tetrataenite (NiFe), under 10 GPa by EAM (force field) → V/N 10.0 A^3/atom; vs experiment: NiFe (P4/mmm) at ambient pressure: volume 11.49 Å³/atom (diffraction)
SbB3O6 [C2] by DFT (PBEsol) → lowest zone-center optical phonon frequency (negative if imaginary) 133.9 1/cm, average high-frequency dielectric constant 3.461, n_avg (long-wavelength limit, mean over directions) 1.861
TiFe3Co2 [Cmmm], under biaxial strain of -3% in the (010) plane by EAM (force field) → V/N 11.7 A^3/atom
LaYHf2O7 [Imma], under biaxial strain of -0.5% in the (100) plane by DFT (PBEsol) → V/N 13.2 A^3/atom
Mg4Ni3 [C2/m], -4.5% biaxial strain in (001), no Poisson relaxation by MACE-MPA-0 (machine-learned potential) → strain energy 32.71 meV per atom, ⟨σ∥⟩ (tension positive) -7.788 GPa
β-Si3N4 [P63/m], under 10 GPa by DFT (PBEsol) → relative change in volume ΔV/V0 -3.766 %
MoGe [P213], +2% biaxial strain in (001), no Poisson relaxation by DFT (PBE) → electronic density of states near the Fermi level (within about 0.2 eV) 0.796 states/eV per atom, strain energy 16.40 meV per atom, ⟨σ∥⟩ (tension positive) 8.059 GPa
CdZrO3 [R3c] by DFT (PBEsol) → Debye characteristic temperature from elastic data 456.9 K
NbAs [I41md] by PET-MAD-S 1.6 (machine-learned potential) → V/N 17.6 A^3/atom; vs experiment: volume 17.39 Å³/atom (diffraction)
monoclinic Li2SO4, [010] axis strained by -2.25%, remaining dimensions unchanged by DFT (PBEsol) (remark: doubtful) → directional harmonic mean hole mass ⟨1/mh*⟩⁻¹ 5.594 m0
ordered InP0.5As0.5 [Cm] by PBE+D3 → enthalpy of formation -0.23 eV atom⁻¹
Zn2SSe [P-4m2] by DFT (PBE) → calculated Eg 1.49 eV
TaW3C2 [P63/mmc], at 4 GPa by DFT (PBE) → electronic density of states near the Fermi level (within about 0.4 eV) 0.643 states/eV per atom
CuRh2N2Cl2 [R3m], under biaxial strain of +1.5% in the (11-20) plane by DFT (PBEsol) → unit-cell parameter a 6.253 Å, lattice constant c 17.50 Å, crystallographic density Dx 6.283 g/cm^3, mean NN distance 2.065 Å, shortest Cl nearest-neighbour distance 2.279 Å, longest Cl–neighbour distance in the first coordination sphere 2.641 Å
VTe2, nanosheet, strained +2% along both in-plane axes by DFT (PBEsol) → vacuum work function 4.67 eV
CdZn3S2Se2 [P3m1] by DFT (PBE) (remark: without LO-TO splitting) → highest Γ-point phonon frequency 304 1/cm
NaLiCl2 [P4/mmm], -4.5% biaxial strain in the (001) plane by GW (G0W0 from PBE) → calculated Eg 8.46 eV
ordered Mg0.5Zn0.5O [P3m1], under biaxial strain of +1% in the (0001) plane by r2SCAN meta-GGA → V/N 11.9 A^3/atom
FeCo4O5 [P-1] by PBE+U → largest local magnetic moment (spin contribution) 3.690 μ_B
SrMgSe2 [R-3m], +1.5% biaxial strain in the (0001) plane by DFT (PBEsol) → unit-cell parameter a 4.187 Å, lattice constant c 19.94 Å, crystallographic density Dx 4.442 g/cm^3, mean NN distance 2.877 Å, shortest Sr nearest-neighbour distance 3.061 Å, longest Sr–neighbour distance in the first coordination sphere 3.061 Å
chalcopyrite CdSnSb2, under biaxial strain of -0.75% in the (001) plane by DFT (PBEsol) → V/N 33.7 A^3/atom
ordered Hf0.75Ti0.25O2 [I-42m] by CHGNet 0.3.0 (machine-learned potential) → V/N 11.1 A^3/atom
TlGaPAs [R3m] by PW91 → enthalpy of formation -0.04 eV atom⁻¹
ordered Hf0.5Ti0.5O2 [I-4m2], +2.4% biaxial strain in (001), no Poisson relaxation by DFT-LDA (remark: without LO-TO splitting) → highest Γ-point phonon frequency 629 1/cm